Simulation summary

1. Pd3P2S8 in P-3m1, -1.5% biaxial strain in the (0001) plane: rev-vdW-DF2 conduction-band effective mass 1.00 m₀
2. cubic perovskite strontium titanate: PBEsol conduction-band effective mass 0.54 m₀ [expt.: electron mass = 1.5 mₑ (a cyclotron mass, at a low temperature, by quantum oscillations, on electron-doped single crystals)]
3. monoclinic hafnium oxide in P2_1/c: PBE (remark: doubtful) conduction-band effective mass 1.48 m₀
4. lithium tantalate (LiTaO3) in R-3c, pressure: 12 GPa: PBEsol conduction-band effective mass 0.66 m₀
5. BaPt2Te3 in P41212: LDA conduction-band effective mass 0.89 m₀
6. SnZnO2 in P4/nmm: LDA conduction-band effective mass 0.36 m₀
7. barium diselenide (BaSe2) in I4/mmm: PBE (remark: doubtful) conduction-band effective mass 0.67 m₀
8. ordered Sn0.25Si0.75C in P-43m, uniaxial [111] strain of +1.6%: r2SCAN conduction-band effective mass 0.49 m₀
9. In2AlP3 in P3m1, +1.6% uniaxial strain along [0001], other dimensions held: PBE conduction-band effective mass 0.09 m₀
10. ordered In0.5Ga0.5S, 2D sheet, cell parameters taken from InGaSe2: PBEsol conduction-band effective mass 0.20 m₀
11. ordered Hf0.5Zr0.5SnS4 in P3m1, biaxial ε_∥ = -0.8%, (0001) plane: LDA conduction-band effective mass 0.53 m₀
12. InGaO3 in R32: PBEsol conduction-band effective mass 0.18 m₀
13. demicheleite-(Cl) (bismuth sulfochloride), biaxial ε_∥ = +1%, (001) plane: r²SCAN+D3(BJ) conduction-band effective mass 0.73 m₀
14. Si2GeO6 in C2, biaxial ε_∥ = -1%, (001) plane: vdW-DF2 conduction-band effective mass 0.57 m₀
15. ordered CuIn0.5Al0.5Te2 in I-4: revPBE conduction-band effective mass 0.08 m₀
16. Sr2Pb2ZrSnTi2O12 in I4mm, biaxial ε_∥ = -2%, (110) plane: PBEsol (remark: doubtful) conduction-band effective mass 0.71 m₀
17. AgMgBO3 in P63/mmc: LDA conduction-band effective mass 0.33 m₀
18. ordered MgS0.25Se0.5Te0.25 in P3m1: AM05 conduction-band effective mass 0.22 m₀
19. Pb3SnTi2O9 in Cm, +1% uniaxial strain along [010], other dimensions held: r²SCAN+SOC (remark: doubtful) conduction-band effective mass 1.42 m₀
20. PbSi5N8 in R-3m: GFN1-xTB (tight binding) conduction-band effective mass 0.29 m₀
21. ordered Cd0.5Zn0.5S in P6_3mc: PBEsol conduction-band effective mass 0.14 m₀
22. Y3AlN4 in P3m1, cell parameters taken from In3AlN4: LDA conduction-band effective mass 0.36 m₀
23. Hf3SiO8 in P2/m, pressure: 3 GPa: PBE conduction-band effective mass 0.62 m₀
24. Rb2Ag2SiGeO6 in C2: r2SCAN conduction-band effective mass 0.41 m₀